Computed values

We ran r2SCAN on Pt3Ce3Sb4 (space group I-43d) and found that its volume is 23.8 Å^3/atom.
When Ti4Cd3 (space group I4/mmm) is calculated with PBEsol, the volume is 17.8 Å^3/atom.
We ran r2SCAN on ScZr2Bi (space group Cmcm) and found that its volume is 23.9 Å^3/atom.
We ran r2SCAN+rVV10 on Li3NbS4 (space group P-43m) and found that its volume is 26.9 Å^3/atom.
Experimentally, SrB2O4 (Pbcn) has a volume of 12.26 Å³/atom (293 K, diffraction). We ran r2SCAN on SrB2O4 (space group Pbcn) and found that its volume is 12.3 Å^3/atom.
We ran r2SCAN on Al3Hf2ScC5 (space group P6_3/mmc) (treated as non-magnetic) and found that its volume is 12.0 Å^3/atom.
We ran r2SCAN on TlLa3O (space group Pm-3m) and found that its volume is 26.2 Å^3/atom.
We ran r2SCAN+rVV10 on ZnMgTeSe (space group R3m) and found that its volume is 27.4 Å^3/atom.